Calculations on tetragonal NiTiO2F2 (I41md, no. 109) with r²SCAN+U yield a formation energy per atom of -2.80 eV atom⁻¹.
Calculations on hexagonal CaAgP (P-62m, no. 189) with PBE yield a formation energy per atom of -0.78 eV atom⁻¹.
Calculations on tetragonal NaRh2Sb2 (I4/mmm, no. 139) with r2SCAN yield a net magnetization of 0.00 μB per atom.
With r²SCAN+U+rVV10, we obtain for tetragonal Rb2NiCl5 (P4/mmm, no. 123) a calculated direct gap E_g^dir of 0.49 eV.
With r²SCAN+rVV10, we obtain for orthorhombic SrCaSb (Pnma, no. 62) a cell volume per atom of 33.6 Å³/atom.
With r2SCAN, we obtain for rhombohedral VMn4CoGa2 (R3m, no. 160) a calculated band gap of 0.00 eV.
Calculations on BeTe (Pm-3n) with r2SCAN yield a formation energy per atom of -0.26 eV atom⁻¹.
Calculations on trigonal CaAl2Si2 (P-3m1, no. 164) with HSE06 yield a cell volume per atom of 21.1 Å³/atom. Experimentally, it has a volume of 21.11 Å³/atom (diffraction).
Calculations on V2O5 (Cc) with HSE06 yield a calculated band gap of 4.34 eV. Measurements on V2O5 (Pmmn) find a band gap of 2.24 eV (single crystal, semiconducting state).
With r2SCAN, we obtain for trigonal Zr15O2 (P-31m, no. 162) a formation energy per atom of -0.66 eV atom⁻¹.
Calculations on tetragonal SmMgSn2 (P4/mmm, no. 123) with PBEsol with Hubbard-I f levels yield a calculated electronic gap E_g in the Hubbard-I treatment, where it is closed or a 4f state defines it of 0.0 eV.
Calculations on NaHSe (Ama2) with r2SCAN yield a formation energy per atom of -0.70 eV atom⁻¹. As measured, NaHSe (phase not stated) has a formation enthalpy of -27.8 kcal/mol (298 K).
With r²SCAN+rVV10, we obtain for cubic CsKMg2F6 (Fm-3m, no. 225) a formation energy per atom of -3.57 eV atom⁻¹.
With PBE, we obtain for CeGa (Cmcm) a density of 6.82 g/cm^3, an energy relative to the most stable decomposition products of 42 meV atom⁻¹, an atomisation energy per atom of 3.97 eV atom⁻¹ and a N(E_F) of 2.36 per eV per atom.
With r²SCAN+rVV10, we obtain for trigonal LaAlCl (P-3m1, no. 164) a density of 3.97 g/cm^3, an energy relative to the most stable decomposition products of 54 meV atom⁻¹, an atomisation energy per atom of 4.63 eV atom⁻¹ and a N(E_F) of 0.41 per eV per atom.
Calculations on trigonal FeNiAl2Si (P3m1, no. 156) with r2SCAN yield a bulk modulus K of 151 GPa.